First-principles data

formula & symmetry & case & theory & remark & result & expt. \\
\hline
SnGeSi$_{4}$ & Pmma, #51 & superlattice with 2/2 periodicity & GFN1-xTB (tight binding) & - & volume 23.8 Å³/atom & - \\
zinc-blende GaAs & F-43m & - & GFN1-xTB (tight binding) & - & volume 24.1 Å³/atom & volume 22.59 Å³/atom (diffraction) \\
Y$_{2}$TlInO$_{2}$Se$_{2}$ & Pmm2, #25 & superlattice with 2/2 periodicity & DFT (PBE) & - & volume 29.1 Å³/atom & - \\
FePt$_{2}$Ni & P4/mmm, #123 & - & DFT (r2SCAN) & doubtful: it includes the strain energy of another functional's geometry & ΔH$_{f}$ -0.30 eV atom⁻¹ & - \\
Ge2Sb2S5 & - & sheet & PBE0@PBE & - & ionisation energy 5.99 eV & - \\
HgPbO3 & R-3c & - & DFT (PBE) & - & ΔH$_{f}$ -0.55 eV atom⁻¹ & - \\
BaSrTi2O6 & P4/mmm & 1 + 1 superlattice & DFT (PBEsol) & - & average electron effective mass 0.55 m_0 & - \\
Ti$_{2}$NbVCr$_{2}$N$_{6}$ & P$\bar{3}$m1, #164 & superlattice with 2/2 periodicity & PET-OMat-S (machine-learned potential) & - & Voigt–Reuss–Hill shear modulus 126.3 GPa; aggregate Young's modulus Y (VRH) 325.6 GPa; second-order elastic constant C$_{11}$ 434.8 GPa; second-order elastic constant C$_{12}$ 161.4 GPa; second-order elastic constant C$_{13}$ 190.6 GPa; second-order elastic constant C$_{33}$ 364.9 GPa & - \\
Fe$_{2}$Pt$_{4}$CuNi & Pmma, #51 & superlattice with 2/2 periodicity & MACE-MPA-0 (machine-learned potential) & - & ΔH$_{f}$ -0.20 eV atom⁻¹ & - \\
Hf$_{2}$N$_{2}$IBr & - & 2D slab, 180°-twisted bilayer, I-on-Hf stacking & PBE+D3(BJ) & - & length of lattice vector a 3.639 angstrom; mean nearest-neighbor separation 2.415 angstrom; thickness d from the bottommost to the topmost atom 16.82 angstrom; vertical separation of the two layer centers 10.09 angstrom & - \\
rutile SnO$_{2}$ & P4$_{2}$/mnm, #136 & - & hybrid DFT (HSE06) & - & calculated band gap 2.40 eV & band gap 3.7 eV (n-type) \\
HfSeTe & C2/m & - & r²SCAN+D3(BJ)-ATM & doubtful: it includes the strain energy of another functional's geometry & ΔH$_{f}$ -1.25 eV atom⁻¹ & - \\